According to LDA, 2H-GaS (started as P63/mmc) has a mean atomic volume of 20.9 Å³ per atom. Measurements on GaS (P63/mmc) find a volume of 21.57 Å³/atom (diffraction).

At the GGA-PBEsol level, HfZrTi2Si4 [Pm] (+3% uniaxial strain along [010]) shows a mean atomic volume of 16.1 Å³ per atom.

At the GGA-PBEsol level, Sn3Ge [C2/c] (-3.6% biaxial strain in the (001) plane) shows a mean atomic volume of 23.9 Å³ per atom.

According to GGA-PBE, Cs3BiSbI9 [P3m1] has a mean atomic volume of 50.3 Å³ per atom.

At the PET-MAD-S 1.6 (machine-learned potential) level, YAlN2 [P4/mmm] shows a mean atomic volume of 12.1 Å³ per atom.

According to GGA-PBE, IrPd3Si4 [Pm] (+1.5% uniaxial strain along [001]) has a mean atomic volume of 15.0 Å³ per atom.

According to GGA-PBE, TiMn5Sn2 [Amm2] (+3% biaxial strain in the (100) plane) (remark: doubtful) has a mean atomic volume of 15.2 Å³ per atom.

According to PET-OMat-S (machine-learned potential), VSi5C6 [P-4m2] (at 2.5 GPa) has a mean atomic volume of 10.6 Å³ per atom.

At the GGA-PBEsol level, ZnSO4 [F-43m] shows a mean atomic volume of 19.7 Å³ per atom. In the lab, ZnSO4 (Pnma) shows a volume of 11.55 Å³/atom (diffraction).

At the GGA-PBEsol level, SnSi5C6 [R3] shows a mean atomic volume of 11.2 Å³ per atom.

According to LDA, SnGe4Se5 [Cm] (-2% biaxial strain in the (001) plane) has a mean atomic volume of 22.1 Å³ per atom.

At the GGA-PBEsol level, SnPbGe2 [Pmn21] (-1% biaxial strain in the (001) plane) shows a mean atomic volume of 29.9 Å³ per atom.